First-principles data

CdZn3S4 (P-4m2), Sb_Zn defect (site 1 of 2), site fraction 1/12 by HSE06 hybrid DFT (remark: doubtful) -> calculated largest gap near E_F 0.814 eV; vs experimental value: Cd0.25Zn0.75S (alloy, P63mc): band gap 3.2 eV (film, optical absorption)
SnGe3O8 (C2), Bi_Ge defect (site 2 of 2), site fraction 1/6 by HISS (remark: doubtful) -> calculated largest gap near E_F 2.282 eV
HfSnSSe3 (P3m1) by vdW-DF3-opt2 -> calculated largest gap near E_F 0.241 eV, calculated gap between the highest occupied and lowest unoccupied levels 0.241 eV
RbZn4P3 (R-3m), Te_P defect (4-fold site), site fraction 1/12 by mBJ -> calculated largest gap near E_F 0.962 eV, calculated gap between the highest occupied and lowest unoccupied levels 0.000 eV